Relaxed structures from a DFT study of interstitial Fe in GaP (F-43m)

They can include metastable forms and reference structures, such as a clean host or a free molecule. Learned potentials proposed many of the starting structures, and made any amorphous part.

A periodic cell (FeGa27P27, charge +4), relaxed in DD-RSH-CAM with forces of up to 0.13 eV/Å left:
55
Lattice="-8.178 0 8.178 0 8.178 8.178 -8.178 8.178 0" pbc="T T T"
Ga -2.68 2.707 0.038
Ga -0.051 0.059 0.057
Ga -5.459 5.455 0.124
Ga -2.68 0.053 2.678
Ga -5.446 2.745 2.737
Ga -0.049 2.705 2.682
Ga -8.178 5.471 2.745
Ga -2.745 5.452 2.747
Ga -5.464 8.183 2.743
P -4.092 4.067 4.105
P -6.811 6.797 4.099
P -9.539 9.536 4.105
Ga -5.455 0.106 5.449
Ga -10.798 5.474 5.443
Ga -8.176 8.18 5.448
Ga -8.179 2.747 5.456
Ga -2.728 2.744 5.463
Ga -5.45 5.461 5.456
Ga -0.111 5.47 5.458
Ga -2.734 8.182 5.458
Ga -5.462 10.809 5.459
P -6.811 4.072 6.808
P -9.528 6.818 6.838
P -4.091 6.799 6.814
P -12.252 9.538 6.83
P -6.832 9.503 6.836
P -9.543 12.24 6.839
Ga -5.455 2.743 8.168
Ga -8.166 5.453 8.163
Ga -2.733 5.466 8.166
Ga -10.905 8.194 8.191
Ga -5.441 8.18 8.173
Ga -8.181 10.905 8.191
P -9.545 4.107 9.543
P -6.834 6.814 9.524
P -14.976 9.537 9.546
P -9.54 9.522 9.546
P -4.099 9.538 9.539
P -12.247 12.238 9.522
P -9.543 14.963 9.54
P -12.252 6.817 9.565
P -6.842 12.238 9.569
Ga -5.441 5.462 10.791
Ga -8.177 8.194 10.9
Ga -10.905 10.906 10.897
P -9.558 6.818 12.247
P -14.996 12.232 12.248
P -9.536 12.235 12.248
P -12.239 14.993 12.241
P -12.257 9.514 12.258
P -6.835 9.55 12.254
Fe -13.643 13.643 13.633
P -9.545 9.53 14.981
P -12.264 12.238 15.017
P -15.015 14.991 15.03

A periodic cell (FeGa27P27, charge +4, net moment 4 μB), relaxed in DD-RSH-CAM:
55
Lattice="-8.178 0 8.178 0 8.178 8.178 -8.178 8.178 0" pbc="T T T"
Ga -0.083 0.089 0.085
Ga -2.676 2.684 0.077
Ga -5.467 5.471 0.161
Ga -2.668 0.089 2.669
Ga -0.076 2.684 2.677
Ga -5.457 2.756 2.753
Ga -8.174 5.47 2.757
Ga -2.755 5.461 2.757
Ga -5.472 8.177 2.759
P -4.105 4.093 4.108
P -6.82 6.808 4.11
P -9.548 9.544 4.134
Ga -5.466 0.173 5.464
Ga -8.178 2.756 5.471
Ga -2.751 2.756 5.461
Ga -10.771 5.471 5.463
Ga -5.464 5.465 5.467
Ga -0.16 5.472 5.467
Ga -8.172 8.177 5.46
Ga -2.756 8.178 5.473
Ga -5.464 10.779 5.466
P -6.823 4.092 6.825
P -4.106 6.809 6.824
P -6.846 9.524 6.848
P -9.57 12.249 6.848
P -9.533 6.841 6.853
P -12.253 9.565 6.855
Ga -5.47 2.755 8.179
Ga -8.174 5.461 8.174
Ga -2.753 5.47 8.176
Ga -10.908 8.202 8.202
Ga -5.456 8.178 8.173
Ga -8.193 10.916 8.195
P -6.853 6.843 9.532
P -12.26 12.249 9.537
P -9.553 4.124 9.555
P -12.255 6.841 9.577
P -14.975 9.544 9.561
P -4.131 9.545 9.55
P -9.555 9.553 9.553
P -6.846 12.249 9.574
P -9.552 14.964 9.556
Ga -5.463 5.472 10.769
Ga -8.202 8.205 10.905
Ga -10.914 10.915 10.915
P -9.574 6.843 12.255
P -12.26 9.523 12.263
P -6.855 9.566 12.252
P -9.536 12.249 12.261
P -15.008 12.255 12.278
P -12.273 14.996 12.276
Fe -13.643 13.65 13.643
P -9.558 9.545 14.977
P -12.273 12.254 15.013
P -15.01 14.996 15.013

A periodic cell (FeGa27P27, charge +1, net moment 3 μB), relaxed in HSE06:
55
Lattice="-8.178 0 8.178 0 8.178 8.178 -8.178 8.178 0" pbc="T T T"
Ga -0.068 0.055 0.039
Ga -2.712 0.052 2.685
Ga -0.052 2.704 2.702
Ga -2.763 5.424 2.736
Ga -5.483 8.14 2.728
P -4.121 4.062 4.092
P -6.843 6.781 4.086
P -9.552 9.531 4.108
Ga -8.203 8.138 5.447
Ga -2.761 2.706 5.452
Ga -5.48 5.426 5.451
Ga -0.091 5.439 5.486
Ga -2.756 8.139 5.455
Ga -5.483 10.771 5.451
P -6.838 4.061 6.811
P -9.564 6.789 6.82
P -4.116 6.781 6.814
P -12.285 9.508 6.819
P -6.857 9.489 6.831
P -9.578 12.225 6.833
Ga -5.477 2.703 8.166
Ga -8.197 5.423 8.168
Ga -2.754 5.432 8.179
Ga -10.931 8.146 8.178
Ga -5.475 8.138 8.175
Ga -8.208 10.869 8.184
Ga -2.738 10.879 8.198
Ga -5.513 13.618 8.241
P -9.573 4.084 9.539
P -12.289 6.788 9.544
P -6.849 6.791 9.535
P -9.566 9.503 9.54
P -4.133 9.53 9.528
P -12.28 12.224 9.531
P -9.569 14.977 9.537
P -15.002 9.534 9.558
P -6.858 12.229 9.554
Ga -5.445 5.444 10.836
Ga -8.205 8.148 10.904
Ga -10.927 10.868 10.899
Ga -5.481 10.882 10.912
Ga -8.21 13.611 10.902
P -12.245 14.998 12.219
P -9.57 6.789 12.262
P -12.279 9.492 12.254
P -6.847 9.51 12.26
P -15.009 12.223 12.273
P -9.558 12.224 12.253
Ga -5.479 8.189 13.63
Ga -8.196 10.881 13.628
Fe -13.659 13.585 13.626
Ga -10.865 13.619 13.596
P -9.585 9.533 14.976
P -12.305 12.227 14.978
P -15.068 14.998 15.041

A periodic cell (FeGa27P27, charge -1, net moment 1 μB), relaxed in DD-RSH-CAM with forces of up to 0.21 eV/Å left:
55
Lattice="-8.178 0 8.178 0 8.178 8.178 -8.178 8.178 0" pbc="T T T"
Ga -2.661 2.672 0.019
Ga -5.459 5.449 0.077
Ga -2.644 0.035 2.65
Ga -0.007 2.666 2.672
Ga -8.164 5.446 2.725
Ga -2.719 5.439 2.723
Ga -5.446 8.174 2.73
P -4.086 4.077 4.091
P -6.813 6.821 4.089
P -9.527 9.535 4.082
Ga -5.437 0.045 5.428
Ga -8.168 2.732 5.442
Ga -5.449 5.451 5.449
Ga -10.894 10.885 5.45
Ga -0.081 5.443 5.453
Ga -8.19 8.168 5.454
Ga -2.727 8.178 5.454
Ga -5.48 10.806 5.458
P -6.81 4.089 6.811
P -9.544 6.8 6.812
P -4.087 6.818 6.818
P -12.261 9.54 6.824
P -6.837 9.507 6.838
P -9.551 12.256 6.829
Ga -5.44 2.736 8.171
Ga -8.172 5.45 8.182
Ga -10.894 8.17 8.176
Ga -5.455 8.165 8.193
Ga -8.189 10.888 8.192
Ga -10.894 13.625 8.169
P -9.529 4.086 9.539
P -14.967 9.523 9.513
P -4.082 9.534 9.526
P -12.246 12.268 9.515
P -9.506 14.984 9.515
P -12.254 6.821 9.556
P -6.803 6.8 9.556
P -9.553 9.538 9.558
P -6.825 12.258 9.551
Ga -8.174 8.17 10.903
Ga -10.918 10.927 10.918
Ga -5.445 10.889 10.893
Ga -13.58 13.608 10.864
P -12.211 15.139 12.227
P -9.564 6.826 12.259
P -12.268 9.539 12.27
P -6.819 9.551 12.255
P -15.115 12.238 12.273
P -9.517 12.264 12.252
Fe -13.314 13.292 13.325
Ga -10.851 13.606 13.589
P -14.946 14.951 14.938
P -9.509 9.527 14.979
P -12.271 12.234 15.11
Ga -16.322 16.318 16.33

A periodic cell (FeGa27P27, charge +1, net moment 3 μB), relaxed in DD-RSH-CAM:
55
Lattice="-8.178 0 8.178 0 8.178 8.178 -8.178 8.178 0" pbc="T T T"
Ga -8.18 10.881 2.709
P -4.075 4.05 4.046
P -6.759 6.829 4.006
P -9.548 9.511 4.057
Ga -2.717 2.704 5.423
Fe -8.181 5.41 5.423
Ga -5.383 5.441 5.392
Ga -0.001 5.426 5.424
Ga -2.723 8.138 5.42
Ga -8.178 8.191 5.425
Ga -5.465 10.88 5.427
P -6.825 4.043 6.782
P -9.597 6.829 6.845
P -4.084 6.79 6.795
P -12.281 9.53 6.768
P -6.81 9.509 6.798
P -9.537 12.239 6.783
Ga -8.177 10.884 8.143
Ga -10.893 13.601 8.14
Ga -8.174 16.315 8.147
Ga -8.211 5.441 8.223
Ga -5.451 8.147 8.151
Ga -10.949 8.234 8.196
Ga -13.606 10.875 8.17
Ga -2.732 10.868 8.156
P -9.556 4.045 9.526
P -12.27 6.799 9.513
P -6.807 6.791 9.519
P -15.013 9.534 9.496
P -9.52 9.532 9.531
P -4.089 9.503 9.515
P -6.796 12.224 9.502
P -12.269 12.265 9.51
P -9.548 14.969 9.51
Ga -13.587 8.237 10.831
Ga -10.931 10.878 10.848
Ga -8.145 13.618 10.807
Ga -10.907 5.433 10.872
Ga -5.463 5.423 10.886
Ga -8.183 8.136 10.879
Ga -5.446 10.869 10.873
Ga -10.904 16.326 10.877
P -9.544 6.78 12.239
P -6.796 9.486 12.222
P -14.998 12.239 12.244
P -9.539 12.218 12.246
P -12.274 14.97 12.23
P -12.25 9.535 12.26
Ga -8.179 10.762 13.599
Ga -10.977 13.622 13.636
Ga -13.633 16.314 13.607
P -9.557 9.489 14.983
P -12.279 12.223 14.981
P -14.993 14.958 14.966
Ga -13.629 13.61 16.329
